First-principles data

| Compound | Symmetry | System | Method | Remark | Result | measured |
|---|---|---|---|---|---|---|
| Mg<sub>2</sub>Zr<sub>3</sub>O<sub>8</sub> | #12 | - | r2SCAN+D3(BJ)-ATM | doubtful | directional harmonic mean hole mass ⟨1/m<sub>h</sub>*⟩⁻¹ 1.833 m_0 | - |
| MnRh2Al3 | P4/mmm | +1.5% biaxial strain in the (001) plane | LDA | - | net magnetic moment μ 0.24 Bohr magnetons per atom | - |
| Ga<sub>2</sub>AlP<sub>2</sub>As | #164 | at 3 GPa | HSE06 | - | frequency of the lowest Γ-point optical mode (negative values denote imaginary frequencies) 77.29 cm⁻¹ | - |
| Sb2Se2Te | R3m | - | HSE06+D3(BJ) | - | calculated VBM–CBM gap 0.44 eV | - |
| Al<sub>2</sub>Si<sub>2</sub>SO<sub>5</sub> | #8 | - | HISS | - | calculated VBM–CBM gap 6.45 eV | - |
| GaAlNP | #156 | - | MACE-MPA-0+D3(BJ) (machine-learned potential) | - | VRH shear modulus G 40.94 GPa; Young's modulus (Voigt–Reuss–Hill average) 107.1 GPa; elastic constant C<sub>11</sub> 141.3 GPa; elastic constant C<sub>12</sub> 66.36 GPa; elastic constant C<sub>13</sub> 57.73 GPa; elastic constant C<sub>33</sub> 197.6 GPa | - |
| Ti<sub>2</sub>NbMg | #123 | - | WC | - | near-Fermi-level density of states (DOS, window half-width ≈ 0.2 eV) 1.277 states/eV per atom; average v<sub>F</sub> 2.600 10⁵ m/s | - |
| BeHg<sub>3</sub>S<sub>4</sub> | #215 | - | HSE06 | without LO-TO splitting | highest optical phonon frequency at Γ 467 cm⁻¹ | - |
| KAgBiCl<sub>6</sub> | #5 | - | r2SCAN+SOC | - | calculated VBM–CBM gap 0.00 eV | - |
| Li3Mg2BiO6 | C2/m | - | MACE-MPA-0 (machine-learned potential) | - | volume per atom 10.5 Å³/atom | - |
| Mn<sub>2</sub>OSe | #122 | - | LDA | not the ground state | net magnetic moment μ 2.48 Bohr magnetons per atom | - |
| Rb4KH5 | R-3m | -3% biaxial strain in the (0001) plane, other dimensions held | r²SCAN | - | calculated VBM–CBM gap 3.31 eV | - |
| CaYNi<sub>2</sub> | #123 | - | PBEsol | - | Debye characteristic temperature from elastic data 303.2 K | - |
| Cu2GeS3 | Imm2 | - | r²SCAN | - | lattice parameter a 3.749 Å; unit-cell edge length b 11.10 Å; c 5.276 Å; D<sub>calc</sub> 4.474 g/cm3; average nearest-neighbor distance ⟨d<sub>NN</sub>⟩ 2.247 Å | Cu2GeS3 (low-temperature): density 4.46 g/cm³ |
| La<sub>2</sub>Zr<sub>2</sub>O<sub>7</sub> | #12 | - | r2SCAN+D3(BJ)-ATM | - | direction-averaged optical dielectric constant 3.610; directionally averaged long-wavelength refractive index 1.900 | - |
| MnCoZn<sub>4</sub> | #123 | -3% uniaxial strain along [100], other dimensions held | r²SCAN | - | net magnetic moment μ 0.82 Bohr magnetons per atom | - |
| La2InTe | P4/mmm | - | HISS | - | frequency of the lowest Γ-point optical mode (negative values denote imaginary frequencies) 56.21 cm⁻¹ | - |
| Ba5SSe4 | Immm | - | r²SCAN | - | static k value 12.7 | - |
| In2Te5 | I4/m | -1.5% biaxial strain in the (001) plane | PBEsol | - | frequency of the lowest Γ-point optical mode (negative values denote imaginary frequencies) 38.23 cm⁻¹ | - |
| NbAuAl | #107 | - | r²SCAN | - | near-Fermi-level density of states (DOS, window half-width ≈ 0.2 eV) 0.540 states/eV per atom; average v<sub>F</sub> 4.027 10⁵ m/s; isotropically averaged Drude plasma energy 4.150 eV; basal-plane Drude plasma energy ħω_p 4.675 eV; ħω_p,c 2.819 eV; directionally averaged resistivity–mean free path product 13.06 10⁻¹⁶ Ω m² | - |
| BaPdZn<sub>2</sub> | #166 | - | PBEsol | without LO-TO splitting | highest optical phonon frequency at Γ 186 cm⁻¹ | - |
| ScTaO<sub>4</sub> | #15 | -2.4% biaxial strain in the (001) plane | HSE06 | - | volume per atom 10.7 Å³/atom | - |
| Zn<sub>2</sub>TiO<sub>4</sub> | #74 | - | LDA | doubtful: it includes the strain energy of another functional's geometry | formation energy per atom -2.39 eV/atom | Zn2TiO4 (Fd-3m): formation enthalpy -1650 kJ/mol (298 K, experimental value quoted from Kubaschewski's tables) |
| Au<sub>2</sub>ZnSiS<sub>4</sub> | #31 | - | PBEsol | - | direction-averaged optical dielectric constant 8.498; directionally averaged long-wavelength refractive index 2.915 | - |